DFT results

| crystal | symmetry | case | functional | remark | result | experimental value |
|---|---|---|---|---|---|---|
| Pb3Cd3LaCe | P-4m2 | +1.2% (100) biaxial strain | r2SCAN | - | length of lattice vector c 9.684 angstrom; density ρ 9.349 g/cm^3; average nearest-neighbor distance 3.347 angstrom; minimum first-shell coordination distance d_min of Pb 3.334 angstrom; d_max from Pb to its first coordination shell 3.474 angstrom; εzz (z normal to the (100) plane) -1.192 % | - |
| RbNiO6I | P312 | at 6 GPa | HSE06 | - | length of lattice vector c 6.082 angstrom; density ρ 4.874 g/cm^3; average nearest-neighbor distance 1.942 angstrom; minimum first-shell coordination distance d_min of Rb 2.712 angstrom; d_max from Rb to its first coordination shell 2.712 angstrom; change in cell volume -8.591 % | - |
| BP | P63/mmc | - | r²SCAN+rVV10 | doubtful: two programs disagree under rev-vdW-DF2 | length of lattice vector c 7.904 angstrom | - |
| SiGe | P-4m2 | +1.5% (100) biaxial strain | HSE06 | - | length of lattice vector c 11.25 angstrom; density ρ 3.829 g/cm^3; average nearest-neighbor distance 2.406 angstrom; minimum first-shell coordination distance d_min of Ge 2.412 angstrom; d_max from Ge to its first coordination shell 2.463 angstrom; εzz (z normal to the (100) plane) -0.587 % | - |
| AlRu5Ti4 | P4/mmm | uniaxially strained by +2.4% along [100] | r2SCAN | - | length of lattice vector c 15.13 angstrom; density ρ 8.327 g/cm^3; average nearest-neighbor distance 2.636 angstrom; minimum first-shell coordination distance d_min of Ru 2.614 angstrom; d_max from Ru to its first coordination shell 2.707 angstrom; mean transverse strain ε_trans -0.497 % | - |
| Zn4AuBa5 | P4/mmm | uniaxially strained by +0.75% along [100] | r2SCAN | - | length of lattice vector c 20.51 angstrom; density ρ 5.671 g/cm^3; average nearest-neighbor distance 3.503 angstrom; minimum first-shell coordination distance d_min of Au 3.472 angstrom; d_max from Au to its first coordination shell 3.472 angstrom; mean transverse strain ε_trans -0.193 % | - |
| 2H-AlCuO2 | - | +0.5% (10-10) biaxial strain | HSE06 | - | length of lattice vector c 11.36 angstrom; density ρ 5.056 g/cm^3; average nearest-neighbor distance 1.883 angstrom; minimum first-shell coordination distance d_min of Al 1.907 angstrom; d_max from Al to its first coordination shell 1.915 angstrom; εzz (z normal to the (10-10) plane) -0.239 % | unstrained AlCuO2 (delafossite, 2H, P63/mmc): a = 2.863, c = 11.314 Å; unstrained AlCuO2 (delafossite, R-3m): density = 5.06 g/cm³ |
| TlOsBr6 | R-3m | uniaxially strained by +0.75% along [11-20] | r2SCAN | - | length of lattice vector c 8.512 angstrom; density ρ 5.622 g/cm^3; average nearest-neighbor distance 2.590 angstrom; minimum first-shell coordination distance d_min of Br 2.466 angstrom; d_max from Br to its first coordination shell 2.467 angstrom | - |
| Sn3Np | P4/mmm | +1.5% (100) biaxial strain | PBEsol | - | length of lattice vector c 4.602 angstrom; density ρ 10.18 g/cm^3; average nearest-neighbor distance 3.224 angstrom; minimum first-shell coordination distance d_min of Np 3.224 angstrom; d_max from Np to its first coordination shell 3.273 angstrom; εzz (z normal to the (100) plane) -1.482 % | - |
| θ-CuAl2 | I4/mcm | -1.2% (100) biaxial strain | r2SCAN | - | length of lattice vector c 4.755 angstrom; density ρ 4.592 g/cm^3; average nearest-neighbor distance 2.487 angstrom; minimum first-shell coordination distance d_min of Cu 2.378 angstrom; d_max from Cu to its first coordination shell 2.548 angstrom; εzz (z normal to the (100) plane) 0.783 % | unstrained CuAl2 (θ, tetragonal, I4/mcm): density = 4.34 g/cm³; unstrained CuAl2 (C16, I4/mcm): a = 6.05, c = 4.88 Å |
| Ga3In2As4Sb | I-4m2 | uniaxially strained by +1% along [100] | r2SCAN | - | length of lattice vector c 29.65 angstrom; density ρ 5.433 g/cm^3; average nearest-neighbor distance 2.550 angstrom; minimum first-shell coordination distance d_min of Ga 2.492 angstrom; d_max from Ga to its first coordination shell 2.509 angstrom; mean transverse strain ε_trans -0.241 % | - |
| Li4SrGe3 | P4/mmm | - | r2SCAN | doubtful | length of lattice vector c 8.650 angstrom | - |
| GaNiLu2 | P4/mmm | - | r2SCAN | doubtful | length of lattice vector c 6.990 angstrom | - |
| Au5Ta | P4/mmm | uniaxially strained by +0.75% along [100] | r2SCAN | - | length of lattice vector c 12.03 angstrom; density ρ 18.39 g/cm^3; average nearest-neighbor distance 2.877 angstrom; minimum first-shell coordination distance d_min of Au 2.853 angstrom; d_max from Au to its first coordination shell 2.971 angstrom; mean transverse strain ε_trans -0.289 % | - |
| chalcopyrite CuGaTe2 | I-42d | +3% uniaxial strain along [100] | HSE06 | - | length of lattice vector c 11.91 angstrom; density ρ 5.777 g/cm^3; average nearest-neighbor distance 2.618 angstrom; minimum first-shell coordination distance d_min of Te 2.607 angstrom; d_max from Te to its first coordination shell 2.650 angstrom; mean transverse strain ε_trans -0.985 % | unstrained CuGaTe2 (chalcopyrite, I-42d): a = 6.013, c = 11.93 Å (298 K), density = 5.99 g/cm³ |
| SnAl2CdO6 | P-3m1 | +2% (0001) biaxial strain | r²SCAN+D3(BJ) | doubtful | length of lattice vector c 12.54 angstrom; εzz (z normal to the (0001) plane) -6.218 % | - |
| Sn4S2OSe3Te2 | Pm | - | r²SCAN+rVV10 | doubtful: two programs disagree under rev-vdW-DF2 | length of lattice vector c 12.52 angstrom | - |
| AgCo7Ta4 | R-3m | uniaxially strained by -3% along [1-100] | r2SCAN | - | length of lattice vector c 24.97 angstrom; density ρ 12.90 g/cm^3; average nearest-neighbor distance 2.475 angstrom; minimum first-shell coordination distance d_min of Co 2.319 angstrom; d_max from Co to its first coordination shell 2.560 angstrom; mean transverse strain ε_trans 1.118 % | - |
| TlWF6 | R-3 | - | PBEsol | doubtful | length of lattice vector c 16.19 angstrom | - |
| Ni2Ca5Sr3S12 | R32 | -2.4% (11-20) biaxial strain | r2SCAN | - | length of lattice vector c 13.18 angstrom; density ρ 3.401 g/cm^3; average nearest-neighbor distance 2.530 angstrom; minimum first-shell coordination distance d_min of Ca 2.710 angstrom; d_max from Ca to its first coordination shell 3.693 angstrom; εzz (z normal to the (11-20) plane) 2.115 % | - |
| Nb4TiTaGe4 | P4/m | +0.75% (110) biaxial strain | r2SCAN | - | length of lattice vector c 3.591 angstrom; density ρ 8.878 g/cm^3; average nearest-neighbor distance 2.602 angstrom; minimum first-shell coordination distance d_min of Ti 2.613 angstrom; d_max from Ti to its first coordination shell 2.637 angstrom; εzz (z normal to the (110) plane) -0.540 % | - |
| CaC4O4 | I41/amd | uniaxially strained by +0.8% along [100] | HSE06 | - | length of lattice vector c 10.23 angstrom; density ρ 2.037 g/cm^3; average nearest-neighbor distance 1.367 angstrom; minimum first-shell coordination distance d_min of C 1.203 angstrom; d_max from C to its first coordination shell 1.255 angstrom; mean transverse strain ε_trans -0.091 % | unstrained CaC4O4 (SrADC type, tetragonal, I41/amd): a = 6.878, c = 10.201 Å (300 K, X-ray diffraction) |
| ZrCo2Si2 | I4/mmm | +3% (100) biaxial strain | r2SCAN | - | length of lattice vector c 9.888 angstrom; density ρ 6.391 g/cm^3; average nearest-neighbor distance 2.367 angstrom; minimum first-shell coordination distance d_min of Co 2.232 angstrom; d_max from Co to its first coordination shell 2.272 angstrom; εzz (z normal to the (100) plane) -2.163 % | - |
| Al3AuIn3Ge2 | P-62m | -1.2% (10-10) biaxial strain | r2SCAN | - | length of lattice vector c 4.209 angstrom; density ρ 7.148 g/cm^3; average nearest-neighbor distance 2.732 angstrom; minimum first-shell coordination distance d_min of In 2.834 angstrom; d_max from In to its first coordination shell 3.731 angstrom; εzz (z normal to the (10-10) plane) 1.583 % | - |
| VB3 | R-3m | -1.6% uniaxial strain along [1-100] | r2SCAN | - | length of lattice vector c 25.04 angstrom; density ρ 4.507 g/cm^3; average nearest-neighbor distance 1.815 angstrom; minimum first-shell coordination distance d_min of B 1.674 angstrom; d_max from B to its first coordination shell 2.151 angstrom; mean transverse strain ε_trans 0.230 % | - |
| scheelite-type VLuO4 | I41/a | uniaxially strained by +2.4% along [100] | r2SCAN | - | length of lattice vector c 10.94 angstrom; density ρ 6.995 g/cm^3; average nearest-neighbor distance 1.828 angstrom; minimum first-shell coordination distance d_min of O 1.725 angstrom; d_max from O to its first coordination shell 1.739 angstrom; mean transverse strain ε_trans -0.821 % | VLuO4 (zircon-type, I41/amd): density = 6.266 g/cm³ (single crystal, 296 K, X-ray density, single-crystal X-ray diffraction) |
| VNbI6 | P-31m | uniaxially strained by -0.75% along [11-20] | r²SCAN+D3(BJ) | - | length of lattice vector c 6.523 angstrom; density ρ 5.240 g/cm^3; average nearest-neighbor distance 2.799 angstrom; minimum first-shell coordination distance d_min of Nb 2.796 angstrom; d_max from Nb to its first coordination shell 2.799 angstrom; mean transverse strain ε_trans 0.123 % | - |
| Sr2Pd3ZnGa4 | P-4m2 | - | PBEsol | doubtful | length of lattice vector c 10.27 angstrom | - |
| C4H5N3O2 | P1 | pressure: 4 GPa | r²SCAN+D3(BJ) | doubtful | length of lattice vector c 6.087 angstrom; minimum first-shell coordination distance d_min of N 1.231 angstrom | C4H5N3O2 (P1): a = 3.898, b = 5.723, c = 6.267 Å (single crystal, 104.8 K, single-crystal X-ray diffraction, on the paper's own axes) |
| ZrHfSi2 | P4/mmm | uniaxially strained by +3% along [100] | r2SCAN | - | length of lattice vector c 5.359 angstrom; density ρ 6.934 g/cm^3; average nearest-neighbor distance 2.680 angstrom; minimum first-shell coordination distance d_min of Hf 2.680 angstrom; d_max from Hf to its first coordination shell 2.700 angstrom; mean transverse strain ε_trans -1.105 % | - |
| Ta5Ti2 | R-3m | uniaxially strained by +1% along [11-20] | r2SCAN | - | length of lattice vector c 19.91 angstrom; density ρ 13.30 g/cm^3; average nearest-neighbor distance 2.812 angstrom; minimum first-shell coordination distance d_min of Ti 2.790 angstrom; d_max from Ti to its first coordination shell 2.887 angstrom; mean transverse strain ε_trans -0.379 % | - |
| K3In2Br5 | I4/mmm | -3.6% biaxial strain in the (100) plane | r2SCAN | - | length of lattice vector c 31.89 angstrom; density ρ 3.562 g/cm^3; average nearest-neighbor distance 3.182 angstrom; minimum first-shell coordination distance d_min of In 3.190 angstrom; d_max from In to its first coordination shell 3.308 angstrom; εzz (z normal to the (100) plane) 3.488 % | - |